| Crystal | Space group | Case | experiment | Functional | Remark | Result |
|---|---|---|---|---|---|---|
| PdNiAs | P-62m, no. 189 | under uniaxial strain of +2.4% in the [11-20] direction | - | PET-MAD-S 1.6 (machine-learned potential) | - | cell volume per atom 13.9 A^3/atom |
| MgAl | Fd-3m, no. 227 | - | - | LDA | - | D(E) averaged from about 0.4 eV below to about 0.4 eV above EF 0.465 states/eV per atom |
| Na2TaNbO6 | Pmm2 | at 12 GPa | - | LAK | doubtful | conduction-band effective mass 0.47 m0 |
| body-centered cubic gallium | Im-3m, no. 229 | - | Ga (Cmcm): volume = 18.63 Å³/atom (220 K, diffraction) | GGA-PBE | - | cell volume per atom 19.2 A^3/atom |